How well do first-principles methods describe Eu8(CN)(CN2)3I9 (P3m1)?

Volume
- calculated, r²SCAN+rVV10: 26.36 Å³/atom
- experiment: 27.12 Å³/atom (293 K, diffraction)